DFT results

DFT-PBE gives the point defect V_Ge^0 (site 7 of 7) in Ge7Si5 [Cm] (Ge-rich limit, 36-atom supercell) an E_f of 3.27 eV.
DFT-PBEsol predicts that the (11-20) Al2AsSb surface [R3m] (6.3 Å thick film) has a workfunction of 5.11 eV.
DFT-PBEsol predicts that rocksalt caesium hydride [Fm-3m] has an average volume per atom of 30.7 Å³/atom. In the lab, it shows a volume of 32.40 Å³/atom (diffraction).
DFT-PBE predicts that the (100) face of lanthanum copper germanide (LaCu2Ge2) [I4/mmm] (4.2 Å thick film) (remark: doubtful: it includes the strain energy of another functional's geometry) has a surface formation energy of 1.35 J/m².
DFT-r2SCAN predicts that Co5Ge2Si3 [C2/m] has a magnetic moment per atom of 0.30 μB per atom.
PET-OMat-S (machine-learned potential) predicts that Ni2GeSi [P2_1/m] (remark: without LO-TO splitting) has a maximum zone-center phonon frequency (no LO-TO splitting) of 374 cm^-1.
DFT-PBE predicts that intermetallic YZn5 [P6/mmm] has an a of 5.318 Å and a c-axis length of 4.203 Å. Measurements on it find a = 5.185, c = 4.382 Å (diffraction).
DFT-PBE gives the (010) face of Ta2O5 (ditantalum pentoxide) [Pmmn] (19.7 Å thick film) a surface formation energy of 0.60 J/m².
DFT-PBEsol gives the point defect V_Se^0 in a sheet of WSeTe (calculated in a cell of 36 atoms) a thickness d from the bottommost to the topmost atom of 3.965 Å, an average outward displacement of the defect's nearest neighbors of -0.092 Å and a largest displacement of a host atom of 0.180 Å.
PBEsol0 predicts that Cd2HgSe2S [P3m1] has a calculated bandgap of 1.17 eV.
PET-MAD-S 1.6 (machine-learned potential) predicts that WGeSi [I4mm] has a bulk elastic modulus of 189 GPa.
DFT-PBE gives a nanosheet of NbSe2 (niobium(IV) selenide) (biaxial strain ε_∥ = -0.75%) (remark: doubtful) a density of states N(E) averaged over approximately E_F ± 0.4 eV of 0.737 states/eV per atom.